First-principles data

AlGaMgSe₄ (I4̄)
functional: r²SCAN+D4
remark: without LO-TO splitting
highest zone-center phonon frequency: 370 cm-1

WSiC₂ (P6₃mc)
functional: PET-OMat-S (machine-learned potential)
remark: without LO-TO splitting
highest zone-center phonon frequency: 796 cm-1

K₃ClI₂ (P3̄m1), -1.2% biaxial strain in the (11-20) plane
functional: DFT (r2SCAN)
remark: without LO-TO splitting
highest zone-center phonon frequency: 156 cm-1

NiPtCu₂ (R3m)
functional: MACE-MPA-0 (machine-learned potential)
remark: without LO-TO splitting
highest zone-center phonon frequency: 251 cm-1

AlScO₃ (C2/m)
functional: MACE-MPA-0 (machine-learned potential)
remark: without LO-TO splitting
highest zone-center phonon frequency: 727 cm-1

AlY₂ScO₆ (R3)
functional: SevenNet-l3i5 (machine-learned potential)
remark: without LO-TO splitting
highest zone-center phonon frequency: 614 cm-1

C, nanosheet, +1.2% biaxial strain in its plane
functional: DFT (LDA)
remark: without LO-TO splitting
highest zone-center phonon frequency: 1555 cm-1

In3GaSbAs3 (Pm)
functional: DFT (LDA)
remark: without LO-TO splitting
highest zone-center phonon frequency: 243 cm-1

ZnO (P4₂/mmc)
functional: SevenNet-0 (machine-learned potential)
remark: without LO-TO splitting
highest zone-center phonon frequency: 556 cm-1
observed: ZnO (P63mc): highest zone-centre phonon = 551.7 cm⁻¹ (single crystal, 10 K, inelastic neutron scattering)

Nb₃Sb (Pm3̄n), -2.4% biaxial strain in the (001) plane
functional: DFT (LDA)
remark: without LO-TO splitting
highest zone-center phonon frequency: 271 cm-1
observed: unstrained Nb3Sb (Pm-3n): highest zone-centre phonon = 264.6 cm⁻¹ (single crystal, 33 K, Raman scattering)

Hg₃S₂Te (P3m1)
functional: SevenNet-0 (machine-learned potential)
remark: without LO-TO splitting
highest zone-center phonon frequency: 251 cm-1

TiHfBr₈ (P2)
functional: SevenNet-l3i5+D3(BJ) (machine-learned potential)
remark: without LO-TO splitting
highest zone-center phonon frequency: 324 cm-1

AlGa₃N₄ (P3m1)
functional: PET-OMAD-S (machine-learned potential)
remark: without LO-TO splitting
highest zone-center phonon frequency: 748 cm-1

Ru₂NbTi (Fm3̄m), at 5 GPa
functional: DFT (PBEsol)
remark: without LO-TO splitting
highest zone-center phonon frequency: 224 cm-1

cubic TiCaO₃
functional: DFT (PBEsol)
remark: without LO-TO splitting
highest zone-center phonon frequency: 586 cm-1

cubic BAs, -2.4% biaxial strain in the (001) plane, other dimensions held
functional: DFT (PBEsol)
remark: without LO-TO splitting
highest zone-center phonon frequency: 730 cm-1
observed: unstrained BAs (zinc blende, F-43m): highest zone-centre phonon = 697.7 cm⁻¹ (single crystal, Raman spectroscopy)